- TiWO₅ (space group I4mm), pressure: 20 GPa: r2SCAN+rVV10 cell volume per atom 14.2 Å3/atom
- fcc cobalt: PBEsol bulk modulus K 241 GPa [expt.: bulk modulus 182 GPa (300 K)]
- LuNiFeO4 (space group R3m): PBE cell volume per atom 11.8 Å3/atom
- HfGeTi₂O₈ (space group P2): r2SCAN cell volume per atom 11.8 Å3/atom
- Ta₂O₅ (tantala) (space group Cmmm), (001) plane strained biaxially by -3.6%, remaining dimensions unchanged: HSE06@PBE theoretical smallest direct gap 4.477 eV [expt.: unstrained Ta2O5 (Amm2): band gap 4.0 eV (powder, diffuse reflectance)]
- Sn₄GeSi₇ (space group Pm): PET-OMAD-S (machine-learned potential) G_VRH 32.08 GPa, E_VRH 82.47 GPa
- β-sodium disulfide, (11-20) plane strained biaxially by +3%, remaining dimensions unchanged: PBEsol (remark: doubtful) static dielectric constant κ 8.6
- Pb₂Sn₂TeSSe₂ (space group P4/mmm): PET-OMat-S (machine-learned potential) cell volume per atom 29.6 Å3/atom
- Ta3W2C5 (space group C2/m), -3% biaxial strain in the (001) plane: PBE density of states N(E) averaged over approximately E_F ± 0.2 eV 0.352 states/eV per atom
- Pb₃ZrNb₂O₉ (space group P4mm), uniaxial strain ε = -0.8% along [001]: r2SCAN cell volume per atom 13.8 Å3/atom
- La₅In₃ (space group P6₃/mcm): PBE+D3(BJ) (remark: doubtful: it relaxed to a cell whose proportions differ from the given one's by over 8%; without LO-TO splitting) ω_max(Γ) 126 cm⁻¹
- SiGe₉ (space group R3m): HSE06 (remark: doubtful: the step to a band edge, which was taken from another method's bands, may not hold here) theoretical smallest direct gap 0.915 eV